Compound	Space group	Case	Theory	Remark	Result	experimental value
L10 NiFe	-	-	PBEsol	-	lattice constant a 2.468 Å; lattice constant c 3.533 Å; density 8.838 g/cm³; mean distance to the nearest neighbour 2.468 Å; shortest distance from Ni to its first shell of neighbours 2.468 Å; longest distance from Ni to its first shell of neighbours 2.483 Å	a = 2.533, c = 3.582 Å (tetrataenite, X-ray diffraction); NiFe (tetrataenite, P4/mmm): density 8.28 g/cm³
AgCu5Sn2	Pm	-2% biaxial strain in the (010) plane	PBEsol	-	lattice constant a 4.772 Å; lattice constant b 4.450 Å; lattice constant c 5.422 Å; density 9.563 g/cm³; mean distance to the nearest neighbour 2.618 Å; shortest distance from Ag to its first shell of neighbours 2.645 Å	-
ordered In0.2Ga0.8P0.4Sb0.6	R3m	-	PBEsol	-	lattice constant a 4.198 Å; lattice constant c 51.45 Å; density 5.208 g/cm³; mean distance to the nearest neighbour 2.490 Å	-
ordered In0.25Ga0.75As	Amm2	-	PBEsol	-	lattice constant a 4.079 Å; lattice constant b 8.174 Å; lattice constant c 11.56 Å; density 5.374 g/cm³; mean distance to the nearest neighbour 2.475 Å	-
B2NP	R3m	+3% biaxial strain in the (0001) plane	PBE	-	lattice constant a 3.002 Å; lattice constant c 14.37 Å; density 2.958 g/cm³; mean distance to the nearest neighbour 1.715 Å; shortest distance from P to its first shell of neighbours 1.888 Å; longest distance from P to its first shell of neighbours 1.955 Å	-
CoPd2NiGe4	Pm	12 GPa	LDA	-	lattice constant a 5.424 Å; lattice constant b 3.311 Å; lattice constant c 5.867 Å; density 9.786 g/cm³; mean distance to the nearest neighbour 2.330 Å; shortest distance from Co to its first shell of neighbours 2.314 Å	-
NbSiC2	P3m1	-	PBE	-	lattice constant a 3.219 Å; lattice constant c 11.02 Å; density 4.870 g/cm³; mean distance to the nearest neighbour 1.975 Å; shortest distance from Nb to its first shell of neighbours 2.030 Å; longest distance from Nb to its first shell of neighbours 2.190 Å	-
Zn2SnGeO6	R3	+1.5% biaxial strain in the (0001) plane	PBE	-	lattice constant a 5.293 Å; lattice constant c 13.59 Å; density 6.315 g/cm³; mean distance to the nearest neighbour 1.979 Å; shortest distance from Zn to its first shell of neighbours 2.018 Å; longest distance from Zn to its first shell of neighbours 2.039 Å	-
ordered VS1.5Se0.5	P-6m2	+1.5% (0001) biaxial strain	PBE+D3(BJ)	-	lattice constant a 3.228 Å; lattice constant c 23.26 Å; density 4.383 g/cm³; mean distance to the nearest neighbour 2.392 Å; shortest distance from S to its first shell of neighbours 2.366 Å; longest distance from S to its first shell of neighbours 2.369 Å	-
GeTaCSn	Pmm2	20 GPa	PBE	-	lattice constant a 3.028 Å; lattice constant b 3.375 Å; lattice constant c 6.616 Å; density 9.441 g/cm³; mean distance to the nearest neighbour 2.177 Å; shortest distance from Ta to its first shell of neighbours 2.013 Å	-
ordered InTe0.5Se0.5	P-6m2	+1.5% (0001) biaxial strain	r2SCAN+D3(BJ)	-	lattice constant a 4.235 Å; lattice constant c 34.47 Å; density 5.412 g/cm³; mean distance to the nearest neighbour 2.752 Å; shortest distance from Te to its first shell of neighbours 2.826 Å; longest distance from Te to its first shell of neighbours 2.827 Å	-
ordered In0.5Ga0.5As0.5Sb0.5	Pmm2	+1.5% (001) biaxial strain	PBEsol	-	lattice constant a 4.355 Å; lattice constant b 4.389 Å; lattice constant c 6.015 Å; density 5.506 g/cm³; mean distance to the nearest neighbour 2.597 Å; shortest distance from As to its first shell of neighbours 2.545 Å	-
Bi2FeAlO6	C2/m	-	PBEsol	-	lattice constant a 5.473 Å; lattice constant b 5.307 Å; lattice constant c 7.599 Å; density 8.981 g/cm³; mean distance to the nearest neighbour 1.967 Å; β of the conventional cell 90.34 °	-
YSc4GaN6	Cmmm	-	r2SCAN	-	lattice constant a 4.562 Å; lattice constant b 13.54 Å; lattice constant c 4.558 Å; density 4.985 g/cm³; mean distance to the nearest neighbour 2.225 Å; shortest distance from Ga to its first shell of neighbours 2.219 Å	-
ordered Ba0.5Sr0.5ZrO3	P4/mmm	+3.6% (001) biaxial strain	PBEsol	-	lattice constant a 6.099 Å; lattice constant c 4.097 Å; density 5.485 g/cm³; mean distance to the nearest neighbour 2.277 Å; shortest distance from Zr to its first shell of neighbours 2.048 Å; longest distance from Zr to its first shell of neighbours 2.156 Å	-
Mg8S4Se3Te	P3m1	+0.75% biaxial strain in the (0001) plane	PBE	-	lattice constant a 4.205 Å; lattice constant c 27.14 Å; density 2.746 g/cm³; mean distance to the nearest neighbour 2.524 Å; shortest distance from S to its first shell of neighbours 2.452 Å; longest distance from S to its first shell of neighbours 2.531 Å	-
RuPt4	I4/mmm	-0.75% biaxial strain in the (001) plane	PBE	-	lattice constant a 2.747 Å; lattice constant c 20.05 Å; density 19.35 g/cm³; mean distance to the nearest neighbour 2.725 Å; shortest distance from Pt to its first shell of neighbours 2.711 Å; longest distance from Pt to its first shell of neighbours 2.849 Å	-
C	Fd-3m	at 6 GPa	PBEsol	-	lattice constant a 3.543 Å; density 3.587 g/cm³; mean distance to the nearest neighbour 1.534 Å; shortest distance from C to its first shell of neighbours 1.534 Å; longest distance from C to its first shell of neighbours 1.534 Å; change in volume -1.296 %	C (diamond, Fd-3m) at ambient pressure: a = 3.567 Å (300 K), density 3515 kg/m³ (CVD diamond)
WMoGeSi3	Amm2	-	r2SCAN	-	lattice constant a 4.577 Å; lattice constant b 4.581 Å; lattice constant c 7.908 Å; density 8.745 g/cm³; mean distance to the nearest neighbour 2.602 Å	-
SnGeBi2Te5	R3m	-	rev-vdW-DF2	-	lattice constant a 4.351 Å; lattice constant c 54.49 Å; density 6.956 g/cm³; mean distance to the nearest neighbour 3.031 Å	-
NbW3Se8	Pmm2	-	PBE+D3(BJ)	-	lattice constant a 3.317 Å; lattice constant b 12.65 Å; lattice constant c 5.746 Å; density 8.785 g/cm³; mean distance to the nearest neighbour 2.542 Å; shortest distance from Se to its first shell of neighbours 2.532 Å	-
AlBP2	C2/m	-	rev-vdW-DF2	-	lattice constant a 24.07 Å; lattice constant b 3.379 Å; lattice constant c 6.028 Å; density 2.738 g/cm³; mean distance to the nearest neighbour 2.036 Å; β of the conventional cell 99.27 °	-
aluminum antimonide (AlSb)	Cmcm	+3% axial strain in the [010] direction	PBEsol	-	lattice constant a 5.584 Å; lattice constant b 6.503 Å; lattice constant c 5.144 Å; density 5.290 g/cm³; mean distance to the nearest neighbour 2.812 Å; shortest distance from Sb to its first shell of neighbours 2.812 Å	unstrained AlSb (cubic, F-43m): density 4.26 g/cm³ (298 K)
wurtzite magnesium telluride	-	+1.2% (0001) biaxial strain	PBEsol	-	lattice constant a 4.617 Å; lattice constant c 7.330 Å; density 3.728 g/cm³; mean distance to the nearest neighbour 2.798 Å; shortest distance from Mg to its first shell of neighbours 2.798 Å; longest distance from Mg to its first shell of neighbours 2.803 Å	unstrained MgTe (wurtzite, P63mc): a = 4.53, c = 7.406 Å (300 K), density 3.86 g/cm³ (calculated density)
Li10CoSn3O12	C2	-	PBE+U	-	lattice constant a 10.36 Å; lattice constant b 9.348 Å; lattice constant c 5.388 Å; β of the conventional cell 100.3 °	-
bismuth antimonide (BiSb)	R3m	+3% axial strain in the [0001] direction	LDA	-	lattice constant a 4.363 Å; lattice constant c 11.57 Å; density 8.639 g/cm³; mean distance to the nearest neighbour 2.972 Å; shortest distance from Bi to its first shell of neighbours 2.972 Å; longest distance from Bi to its first shell of neighbours 3.397 Å	unstrained BiSb (R-3m): density 8.392 g/cm³ (284.15 K, specific gravity of Bi-Sb alloy)
Ba4PbTi5O15	P4/mmm	+1.5% (001) biaxial strain	PBE	-	lattice constant a 4.070 Å; lattice constant c 19.82 Å; density 6.248 g/cm³; mean distance to the nearest neighbour 2.172 Å; shortest distance from Ba to its first shell of neighbours 2.848 Å; longest distance from Ba to its first shell of neighbours 2.878 Å	-
K5AuO2I2	Pbam	-	PBEsol	-	lattice constant a 7.126 Å; lattice constant b 13.89 Å; lattice constant c 5.455 Å; density 4.171 g/cm³; mean distance to the nearest neighbour 2.646 Å; shortest distance from O to its first shell of neighbours 2.019 Å	a = 7.204, b = 14.027, c = 5.511 Å (diffraction, on the paper's own axes)
ordered Sn0.125Si0.375Ge0.5	P-4m2	-	PBE	-	lattice constant a 4.061 Å; lattice constant c 11.51 Å; density 4.317 g/cm³; mean distance to the nearest neighbour 2.467 Å; shortest distance from Ge to its first shell of neighbours 2.440 Å; longest distance from Ge to its first shell of neighbours 2.619 Å	-
TiMoGeSi3	C2	-0.75% (001) biaxial strain	PBEsol	-	lattice constant a 4.673 Å; lattice constant b 8.227 Å; lattice constant c 4.890 Å; density 6.039 g/cm³; mean distance to the nearest neighbour 2.525 Å; shortest distance from Ge to its first shell of neighbours 2.515 Å	-
ordered GeS0.25Se0.75	Pmc21	-	rev-vdW-DF2	-	lattice constant a 7.674 Å; lattice constant b 4.368 Å; lattice constant c 10.90 Å; density 5.085 g/cm³; mean distance to the nearest neighbour 2.526 Å; shortest distance from Se to its first shell of neighbours 2.574 Å	-
gold monochloride (AuCl)	P63/mmc	-	PBE	doubtful	lattice constant a 4.293 Å; lattice constant c 7.715 Å	-